When LaRu4P12 (Im-3) (-2.4% biaxial strain in the (111) plane) is calculated with r²SCAN, the a is 7.991 Å, the mass density is 5.961 g/cm³, the mean nearest-neighbor separation is 2.321 Å, the minimum first-shell coordination distance d_min of P is 2.257 Å, the d_max from P to its first coordination shell is 2.363 Å and the strain perpendicular to the (111) plane is 1.500 %. Measurements on unstrained LaRu4P12 (Im-3) find a = 8.06 Å (powder).
When ordered Ba0.5Sr0.25Ca0.25TiO3 (I4/mmm, no. 139) (+2% biaxial strain in the (110) plane) is calculated with LDA, the a is 5.511 Å, the length of lattice vector c is 15.82 Å, the mass density is 5.434 g/cm³, the mean nearest-neighbor separation is 2.100 Å, the minimum first-shell coordination distance d_min of Ti is 1.917 Å and the d_max from Ti to its first coordination shell is 2.032 Å.